Calculated properties

Pb4SSe2Te (P3m1) was studied in DFT (r2SCAN), where its calculated E_gap equals 1.27 eV. AlBNP (P-6m2) (+1.5% shear deformation between [1-100] and [11-20]) was studied in DFT-LDA, where its frequency of the lowest Γ-point optical mode (negative values denote imaginary frequencies) equals 48.79 cm^-1. Cd3STe2 (Cm) (external pressure of 1 GPa) was studied in Stillinger-Weber (force field), where its cell volume per atom equals 30.1 A^3/atom. Within DFT (PBEsol), NiPtRb4H4 (P4/mmm) (in the unit cell of K4PtNiH4) is found to have a calculated E_g^dir of 0.208 eV. Within DFT (PBEsol), Sc3BAl2N6 (Amm2) is found to have a calculated E_g^dir of 1.310 eV. Within DFT (PBE), H4NF (P6_3mc) (+6.75% shear deformation between [1-100] and [0001]) is found to have an E_strain of 0.762 meV atom⁻¹ and a shear component of the stress tensor of 0.341 GPa. SiSn (Imm2) (+1.2% (001) biaxial strain) was studied in MACE-MPA-0 (machine-learned potential), where its E_strain equals 1.597 meV atom⁻¹ and its mean in-plane stress σ_∥ (positive = tensile) equals 0.772 GPa. Within DFT (PBEsol), Zr4CAs4 (I4/mmm) (-1.2% (001) biaxial strain) (remark: without LO-TO splitting) is found to have a highest Γ-point phonon frequency of 404 cm^-1. Within DFT-LDA, GeSiO4 (Cmmm) (+1% uniaxial strain along [010]) is found to have a cell volume per atom of 8.5 A^3/atom. MoWSe4 (Pmmn) (-0.5% (010) biaxial strain) was studied in GFN1-xTB (tight binding) (remark: doubtful), where its electron effective mass m* equals 0.74 m0. ReSSe (R3m) was studied in RPBE, where its electronic density of states near the Fermi level (within about 0.2 eV) equals 0.926 states/eV per atom and its ⟨v_F⟩ equals 2.553 10⁵ m/s. ZrHf3O8 (P-4m2) (+2% biaxial strain parallel to (100), zero out-of-plane strain) was studied in DFT (PBE) (remark: doubtful), where its m_h* (harmonic average over directions) equals 1.334 m0. CsCl-type AuLu was studied in DFT (PBE), where its lattice parameter a equals 3.526 angstrom, its density ρ equals 14.09 g/cc and its average nearest-neighbor distance equals 3.053 angstrom. Experiment gives it a = 3.495 Å (diffraction). Within revTPSS, nantokite (cuprous chloride) is found to have a polycrystalline shear modulus in the Voigt-Reuss-Hill approximation of 5.31 GPa, an isotropic Young's modulus in the Voigt–Reuss–Hill (VRH) scheme of 15.43 GPa, an elastic stiffness constant C11 of 60.39 GPa, an elastic stiffness constant C12 of 53.83 GPa and an elastic stiffness constant C44 of 7.32 GPa. In the lab, CuCl (F-43m) shows a shear modulus of 8.9 GPa, a Young's modulus of 24.8 GPa, a C11 of 47 GPa (sphalerite, 300 K), a C12 of 36.3 GPa (sphalerite) and a C44 of 13.6 GPa (nantokite). Zn2SeTe (P-4m2) (+1% (100) biaxial strain) was studied in GW (G0W0 from PBE), where its calculated E_g^dir equals 1.686 eV. As measured, unstrained ZnSe0.5Te0.5 (alloy, F-43m) has a band gap of 2.12 eV. Within PET-MAD-S 1.6 (machine-learned potential), rhombohedral germanium monoselenide (R3m) is found to have a polycrystalline shear modulus in the Voigt-Reuss-Hill approximation of 21.74 GPa, an isotropic Young's modulus in the Voigt–Reuss–Hill (VRH) scheme of 52.89 GPa, an elastic stiffness constant C11 of 83.32 GPa, an elastic stiffness constant C12 of 20.72 GPa, an elastic stiffness constant C13 of 24.61 GPa and an elastic stiffness constant C33 of 25.37 GPa. PbSnSr2O6 (Fm-3m) was studied in LAK, where its cell volume per atom equals 14.5 A^3/atom. Li2TaNbO6 (R-3) (-1% uniaxial strain along [1-100]) was studied in DFT (PBEsol), where its mean transverse strain ε_trans equals 0.215 %. Within revPBE, cuprous selenide (Pn-3m) is found to have a cell volume per atom of 24.5 A^3/atom. Experimentally, Cu2Se (F-43m) has a volume of 16.60 Å³/atom (diffraction). Within SevenNet-l3i5 (machine-learned potential), Co7Ru (Amm2) is found to have a cell volume per atom of 11.4 A^3/atom. MnCoPdNi (Pmm2) was studied in RPBE, where its net spin moment equals 1.55 Bohr magnetons per atom. O3-NaCrO2 (R-3m) was studied in DFT (PBEsol) (remark: not the ground state), where its m_h* (harmonic average over directions) equals 3.922 m0 and its highest spin moment of any atom equals 2.827 μB. half-Heusler BiPtLu was studied in DFT (PBE), where its cell volume per atom equals 24.9 A^3/atom. Within hybrid DFT (HSE06), wurtzite zinc sulphide (P6_3mc) is found to have a calculated E_g^dir of 3.323 eV. In the lab, ZnS (P63mc) shows a band gap of 3.91 eV (2H, 2 K, gap at Gamma).